Benchmark for V2P4S13 (P-1)

### Volume
| source | value | notes |
|---|---|---|
| r²SCAN+rVV10 | 23.29 Å³/atom | calculated |
| expt. | 23.14 Å³/atom | diffraction |